Formula	Symmetry	System	Functional	Volume [Å³ per atom]	experiment
InAgCa2Te4	I-42m	-	PET-MAD-S 1.6+D3(BJ) (machine-learned potential)	38.1	-
C4N6	Cmce	2 GPa	r²SCAN+D3(BJ)	12.0	C4N6 (Cmce) at ambient pressure: volume = 14.21 Å³/atom (150 K, diffraction)